First-principles data

| Crystal | Space group | Theory | Average volume per atom [Å3/atom] | experiment |
|---|---|---|---|---|
| Pt3Mg | #139 | MACE-MPA-0 (machine-learned potential) | 16 | Pt3Mg (P4/mmm): volume 14.00 Å³/atom (diffraction) |